Computed values

revPBE run on sodium barium copper sulfide NaBa2Cu3S5 (space group C2/m) finished: a-axis length = 16.776 Å, cell length b = 5.645 Å, length of lattice vector c = 10.521 Å, ∠(a, c) = 98.40 deg
PBE+D3 run on Cr5B3 (space group I4/mcm) finished: formation energy from the elements = -0.46 eV per atom; vs observed: formation enthalpy = -248.9 kJ/mol, or -0.3225 eV/atom (tetragonal, 298 K)
vdW-DF-cx run on downeyite (SeO2) finished: formation energy from the elements = -0.73 eV per atom; vs observed: formation enthalpy = -226 kJ/mol
r2SCAN with spin-orbit coupling, by independent particles and with the shift to HSE06's gap, at long wavelengths run on rock-salt BaSe (space group Fm-3m), on the r2SCAN+rVV10 structure finished: refractive index (RI) = 2.18, linear birefringence = 0.000; vs observed: refractive index = 2.268 (B1, at 589 nm)
BEEF-vdW run on Pb4Ga4GeS12 (space group P-421c) finished: formation energy from the elements = -0.63 eV per atom
revPBE+D3 run on Heusler Ru2MnGa (space group Fm-3m) finished: volume per atom = 12.9 Å^3/atom
HSE06 run on sulvanite Cu3NbS4 (space group P-43m), on the r2SCAN structure finished: calculated smallest valence-to-conduction band separation at the same k-point = 3.11 eV
revPBE+D3 run on delafossite LaCuO2 (space group R-3m) finished: a-axis length = 3.825 Å, length of lattice vector c = 17.054 Å; vs observed: a = 3.833, c = 17.092 Å (delafossite)
PET-OMat (a learned potential that was trained on PBE), at its own relaxed structure and not DFT's run on YbCl2 (space group Pbca) finished: formation energy from the elements = -1.72 eV per atom; vs observed: formation enthalpy = -191.1 kcal/mol (298 K)
r2SCAN0 run on SbSBr (space group Pnma) finished: formation energy from the elements = -0.50 eV per atom
G₀W₀@r2SCAN, plus r2SCAN's shift by spin-orbit coupling run on tetragonal SrMoO4, on the r2SCAN structure finished: calculated VBM–CBM gap = 6.22 eV
SCAN run on orthorhombic IrSi finished: calculated VBM–CBM gap = 0.00 eV
LDA run on Zr5Sn3 (space group P63/mcm) finished: formation energy from the elements = -0.64 eV per atom; vs observed: formation enthalpy = -569.6 kJ/mol, or -0.7379 eV/atom (direct synthesis calorimetry)
HSEsol run on Pd2ZrGa intermetallic (space group Fm-3m) finished: a-axis length = 6.353 Å; vs observed: a = 6.375 Å (polycrystal, powder XRD)
r2SCAN+D4 run on CaC2-type CeC2 finished: spin moment per Ce atom = 0.71 Bohr magnetons; vs observed: ordered moment = 1.74 μB (for Ce, at 5 K, by neutron diffraction, on a powder)
RPBE run on Cs5P5Se12 (space group P-4) finished: a-axis length = 14.905 Å, length of lattice vector c = 8.133 Å; vs observed: a = 13.968, c = 7.546 Å (292 K, diffraction)
PBEsol run on calcite-type GaBO3 finished: calculated VBM–CBM gap = 4.17 eV
B3LYP run on Pr3Ga3Ge2O10S3 (space group P-62c) (remark: 4f levels left out) finished: calculated VBM–CBM gap = 4.71 eV
PBE run on NiO (space group Fm-3m) finished: spin moment per Ni atom = 1.37 Bohr magnetons; vs observed: ordered moment = 1.81 μB (for Ni, neutron diffraction)
revTPSS run on beta-GeS2 (space group P21/c) (remark: it relaxed far from the starting structure) finished: a-axis length = 6.804 Å, cell length b = 16.339 Å, length of lattice vector c = 14.935 Å, ∠(a, c) = 92.06 deg; vs observed: a = 6.695, b = 16.037, c = 11.423 Å (monoclinic layered, single crystal, 300 K, single-crystal X-ray diffraction, on the paper's own axes)
LAK run on Y2C electride finished: a-axis length = 3.655 Å, length of lattice vector c = 18.435 Å; vs observed: a = 3.617, c = 17.96 Å (anti-CdCl2 type)
r2SCAN run on cerium rhodium arsenide CeRhAs (space group Pnma) finished: calculated smallest valence-to-conduction band separation at the same k-point = 0.14 eV
r2SCAN+D4 run on tetragonal BiOI (space group P4/nmm) (remark: the highest of several in any direction) finished: Γ-point LO phonon wavenumber = 496 cm^-1
rVV10 run on alpha-Sr3(PO4)2 (space group R-3m) finished: polycrystalline shear modulus G = 46.5 GPa, E_iso = 120 GPa, ν (polycrystalline) = 0.289, second-order elastic constant C11 = 153 GPa, second-order elastic constant C12 = 65.4 GPa, second-order elastic constant C13 = 55.8 GPa
HSE06 run on orthorhombic BiTaO4 finished: formation energy from the elements = -2.26 eV per atom
r2SCAN+D3 run on NiSO4·H2O (space group C2/c) finished: formation energy from the elements = -1.35 eV per atom
r2SCAN+rVV10 run on AlB2-type UB2 finished: spin moment per U atom = 0.99 Bohr magnetons
r2SCAN run on columbite NiNb2O6 finished: volume per atom = 11.1 Å^3/atom; vs observed: volume = 11.09 Å³/atom (diffraction)
AM05 run on Bi4Ge3O12 (space group I-43d) finished: second-order elastic constant C33 = 108 GPa, second-order elastic constant C44 = 41.0 GPa, second-order elastic constant C66 = 41.0 GPa; vs observed: C44 = 43.6 GPa (single crystal, 298 K)
MS2 run on Tl2Ba2CaCu2O8 (space group I4/mmm) finished: spin moment per Cu atom = 0.53 Bohr magnetons
optB88-vdW run on MnSiO3 clinopyroxene finished: volume per atom = 11.7 Å^3/atom; vs observed: volume = 11.39 Å³/atom (diffraction)
HSEsol run on rhombohedral Sb2Te3 (space group R-3m) finished: formation energy from the elements = -0.12 eV per atom; vs observed: formation enthalpy = -56.5 kJ/mol, or -0.117 eV/atom (rhombohedral, 298 K)